With DFT-r2SCAN, we obtain for TlIF$_6$ [R$\bar{3}$m] an electric field gradient V$_{zz}$ at Tl of 4.68 ×10²¹ V/m², a η$_Q$(Tl) of 0.00, an electric field gradient V$_{zz}$ at I of -0.32 ×10²¹ V/m², a η$_Q$(I) of 0.00, an abs(C$_Q$) for I of 5.29 MHz and an I NQR frequency ν$_{NQR}$ (highest line) of 1.59 MHz. Calculations on Ba$_2$Au$_4$ZnGa$_3$ [P$\bar{4}$m2] with DFT-r2SCAN yield a DOS at the Fermi level of 0.61 per eV per atom. With DFT-r2SCAN, we obtain for Y$_3$Au$_3$Al$_8$ [C2/m] an atomic volume of 19.0 Å3/atom. With r2SCAN+rVV10, we obtain for Ba6AsS4 [Cmcm] an average Bader charge of Ba of 1.33 e, an average Bader charge of As of -1.92 e and an average Bader charge of S of -1.48 e. Calculations on RaRu$_2$Xe$_5$F$_{22}$ [Fmmm] with DFT-r2SCAN yield an electric field gradient V$_{zz}$ at Ra of 10.1 ×10²¹ V/m², a η$_Q$(Ra) of 0.71, an electric field gradient V$_{zz}$ at Ru of 2.77 ×10²¹ V/m², a η$_Q$(Ru) of 0.03, an abs(C$_Q$) for Ru of 30.9 MHz and a Ru NQR frequency ν$_{NQR}$ (highest line) of 9.25 MHz. Calculations on C$_{10}$H$_{10}$BrO$_5$P [P$\bar{1}$] with r2SCAN+rVV10 yield an effective mass of electrons at an angle of 7° to the normal of the (100) plane of 3.5 m₀ and a conduction-band effective mass at 9° from the normal to the (001) plane of 19 m₀. With DFT-r2SCAN, we obtain for TlMnRuO$_6$ [P312] an electric field gradient V$_{zz}$ at Ru of 1.90 ×10²¹ V/m², a η$_Q$(Ru) of 0.90, an abs(C$_Q$) for Ru of 21.1 MHz, a Ru NQR frequency ν$_{NQR}$ (highest line) of 5.68 MHz, an electric field gradient V$_{zz}$ at O of -7.77 ×10²¹ V/m² and a η$_Q$(O) of 0.45. With DFT-r2SCAN, we obtain for Ti$_2$NiPtGa$_2$ [P$\bar{6}$m2] an electron occupation of the 3d subshell per titanium atom of 2.8, an occupied Ti 3d band center relative to the Fermi level of -2.06 eV, an electron occupation of the 3d subshell per nickel atom of 8.8, an occupied Ni 3d band center relative to the Fermi level of -2.15 eV, an electron occupation of the 5d subshell per platinum atom of 8.9 and an occupied Pt 5d band center relative to the Fermi level of -4.27 eV. With r2SCAN shifted to the HSE06 gap, we obtain for Sr$_4$Al$_6$O$_{12}$(SO$_4$) [I$\bar{4}$3m] a long-wavelength index of refraction of 1.58, an optical dielectric constant of 2.49, a real part of the complex refractive index at 589 nm of 1.59, a ν$_d$ of 65, a direct absorption onset at α = 1 μm⁻¹ of 6.90 eV and a theoretical absorption onset relative to the band gap of 0.78 eV. With DFT-HSE06, we obtain for CuMg$_3$O$_4$ [Pm$\bar{3}$m] a theoretical energy gap of 0.63 eV. Calculations on NaUBrCl$_4$ [C2/m] with DFT-HSE06 yield a maximum absolute local magnetic moment on U (atomic-sphere integration) of 1.86 μB. With r2SCAN+rVV10, we obtain for LaSCl [P21/c] a nearest-neighbour bond length d(La–S) of 2.85 Å and a nearest-neighbour bond length d(La–Cl) of 2.94 Å. With DFT-r2SCAN, we obtain for CaPdZnAl [R3m] an ε″ (interband, 0.5 eV) of 34, an ε″ (interband, 0.75 eV) of 24, an ε″ (interband, 1 eV) of 19, an ε″ (interband, 1.25 eV) of 11, an ε″ (interband, 1.5 eV) of 11 and an ε″ (interband, 2 eV) of 5.8. Calculations on (NH$_4$)$_2$SnCl$_6$ [Fm$\bar{3}$m] with r2SCAN+rVV10 yield a formation energy per atom of -0.88 eV atom⁻¹. As measured, it has a formation enthalpy of -1237 kJ/mol (single crystal, 298 K). With r2SCAN+U, we obtain for BaNiO2 [Cmcm, no. 63] an electric field gradient V$_{zz}$ at Ba of -16.6 ×10²¹ V/m², a η$_Q$(Ba) of 0.57, an abs(C$_Q$) for Ba of 94.5 MHz, a Ba NQR frequency ν$_{NQR}$ (highest line) of 49.7 MHz, an electric field gradient V$_{zz}$ at Ni of -19.1 ×10²¹ V/m² and a η$_Q$(Ni) of 0.15. Calculations on HfAu$_5$ [C2/m] with DFT-r2SCAN yield a DOS at the Fermi level of 0.41 per eV per atom. With DFT-r2SCAN, we obtain for NiRh$_2$Zn [I$\bar{4}$m2] an electron occupation of the 3d subshell per nickel atom of 8.8, an occupied Ni 3d band center relative to the Fermi level of -1.86 eV, an electron occupation of the 4d subshell per rhodium atom of 8.4, an occupied Rh 4d band center relative to the Fermi level of -2.92 eV, an electron occupation of the 3d subshell per zinc atom of 10 and an occupied Zn 3d band center relative to the Fermi level of -7.32 eV. Calculations on Sc$_4$GaAl$_3$ [R$\bar{3}$m] with DFT-r2SCAN yield an ε″ (interband, 0.5 eV) of 9.0, an ε″ (interband, 0.75 eV) of 14, an ε″ (interband, 1 eV) of 19, an ε″ (interband, 1.25 eV) of 24, an ε″ (interband, 1.5 eV) of 39 and an ε″ (interband, 2 eV) of 29. With r2SCAN shifted to the HSE06 gap, we obtain for SrZnUO$_5$ [C2/c] a direct absorption onset at α = 1 μm⁻¹ of 4.18 eV, a theoretical absorption onset relative to the band gap of 0.48 eV, a direct absorption onset at α = 10 μm⁻¹ of 4.71 eV, an optical absorption coefficient for vertical transitions at a wavelength of 589 nm of 0.00 per μm and a η$_{max}$ of an ideal 0.5 μm thick solar cell (direct transitions only) of 0.0 %. With DFT-r2SCAN, we obtain for NaGeO(PO$_4$) [C2/c] a m$_h$ at 12° to [100] of 1.7 m₀, an effective hole mass along a direction tilted 12° from the normal to the a–b plane of 7.4 m₀ and a b-axis hole effective mass of 40 m₀. With DFT-HSE06, we obtain for Sr$_2$MgReN$_4$ [P2$_1$/m] a maximum absolute local magnetic moment on Re (atomic-sphere integration) of 0.28 μB. Calculations on SrPd$_3$Pt$_2$ [P6/mmm] with DFT-r2SCAN yield an electron occupation of the 4d subshell per palladium atom of 9.3, an occupied Pd 4d band center relative to the Fermi level of -2.68 eV, an electron occupation of the 5d subshell per platinum atom of 9.1 and an occupied Pt 5d band center relative to the Fermi level of -2.53 eV. With r2SCAN with spin–orbit coupling, we obtain for C$_8$H$_{10}$N$_8$O$_4$Zn$_2$ [C2/c] a valence-band spin-splitting energy of 0.00 meV, a VB spin-splitting coefficient α of 0.00 eV Å, a spin-orbit-induced spin splitting in the conduction band of 0.00 meV and a spin-splitting parameter α of the conduction band of 0.00 eV Å. Calculations on SiO$_2$ [C222$_1$] with DFT-r2SCAN yield a K/G of 0.72, a longitudinal wave velocity of 5.11 km s⁻¹, a transverse acoustic velocity of 3.56 km s⁻¹, an average speed of sound of 3.87 km s⁻¹, a θ$_D$ of 469 K and a lower limit of lattice thermal conductivity of 1.1 W/m·K. In experiments on SiO2 (C2/c), the mean speed of sound is 5.042 km/s (measured elastic constants). In experiments on SiO2 (amorphous), the longitudinal speed of sound is 5968 m/s (293 K, fused silica), the transverse speed of sound is 3.76 km/s and the Debye temperature is 491 K (298 K, from elastic constants, from room-temperature elastic data). With DFT-r2SCAN, we obtain for Ni2TiSn [Fm-3m] an ε″ (interband, 3 eV) of 28 and an ε″ (interband, 5 eV) of 8.2. With r2SCAN+U, we obtain for BaCaVO(PO$_4$)$_2$ [P2$_1$/c] a dE_g/dP of -2.2 meV/GPa, a theoretical bandgap volume deformation potential α$_V$ of 0.19 eV, a theoretical logarithmic volume derivative of the minimum direct bandgap of 0.14 eV, a d ln M/d ln V of 0.24 and a bulk modulus of elasticity of 84.7 GPa. Calculations on Cs$_2$Pu$_2$HfSe$_6$ [C2/m] with r2SCAN+rVV10 yield an electron occupation of the 4p subshell per selenium atom of 4.7 and a VBM-referenced center of mass of the occupied Se 4p partial DOS of -2.74 eV. Calculations on Y$_2$RhB$_{10}$ [Pbam] with DFT-r2SCAN yield an average volume of yttrium atoms by Bader partitioning of 14.1 Å3, an average volume of rhodium atoms by Bader partitioning of 16.4 Å3 and an average volume of boron atoms by Bader partitioning of 8.8 Å3. With r2SCAN+U+rVV10, we obtain for CsCuFe$_2$Cl$_8$ [C2/m] a conduction-band effective mass along b of 4.8 m₀ and an effective electron mass in the a direction of 8.1 m₀. Calculations on La$_2$YCoSn [P4/mmm] with DFT-r2SCAN yield an electric field gradient V$_{zz}$ at Co of -12.0 ×10²¹ V/m², a η$_Q$(Co) of 0.00, an abs(C$_Q$) for Co of 122 MHz, a Co NQR frequency ν$_{NQR}$ (highest line) of 26.1 MHz, an electric field gradient V$_{zz}$ at Sn of 0.96 ×10²¹ V/m² and a η$_Q$(Sn) of 0.00. Calculations on NiAs-type ScTe [P6$_3$/mmc] with r2SCAN+rVV10 yield a CIE 1976 lightness of 55, an a* of 7, a b* value of -3 and a C*$_{ab}$ of 7. With DFT-r2SCAN, we obtain for K$_2$GaNpO$_6$ [Fm$\bar{3}$m] an atomic volume of 13.1 Å3/atom.